Task: estimate the r²SCAN result for CaAgI3 (R-3).
Answer: volume 39.0 Å³ per atom

Task: estimate the r²SCAN result for hexagonal CuGe (P63/mmc).
Answer: volume 15.2 Å³ per atom

Task: estimate the HSE result for Li2CuVO4 (Pmn21).
Answer: volume 11.0 Å³ per atom

Task: estimate the r²SCAN+rVV10 result for Cd5OS4 (I-4m2).
Answer: volume 22.8 Å³ per atom

Q: What does HSE give for tetragonal Cu2Te4TiZn (P-42m)?
A: The volume is 28.2 Å³ per atom.

Q: What does r²SCAN+rVV10 give for monoclinic KMoO6V (Cm)?
A: The volume is 12.8 Å³ per atom.

Q: What does optB86b-vdW give for orthorhombic SbTe4Y2 (Cmcm)?
A: The volume is 28.9 Å³ per atom.

In experiments on Ba5Nb4O15 (P-3m1), the volume is 14.28 Å³/atom (298 K, diffraction).
Task: estimate the r²SCAN result for trigonal Ba5Nb4O15 (P-3m1).
Answer: volume 14.4 Å³ per atom

Q: What does r²SCAN give for hexagonal B2SSc2 (P-6m2)?
A: The volume is 12.9 Å³ per atom.

Task: estimate the r²SCAN result for tetragonal Al4O12Zr3 (P4/nbm).
Answer: volume 11.7 Å³ per atom

Task: estimate the HSE result for La2Po5O13 (I-4m2).
Answer: volume 14.6 Å³ per atom

Q: What does r²SCAN give for monoclinic P4PtSi (P21/c)?
A: The volume is 15.7 Å³ per atom.

Q: What does GGA-PBEsol give for cubic Be2CoNi (Fm-3m)?
A: The volume is 8.5 Å³ per atom.

Task: estimate the HSE result for rhombohedral B2CaGe2O6 (R-3).
Answer: volume 14.7 Å³ per atom

Task: estimate the r²SCAN result for hexagonal aluminium monosulfide (AlS) (P63/mmc).
Answer: volume 22.7 Å³ per atom

Task: estimate the r²SCAN result for orthorhombic B5Sc2Ti (Cmcm).
Answer: volume 10.2 Å³ per atom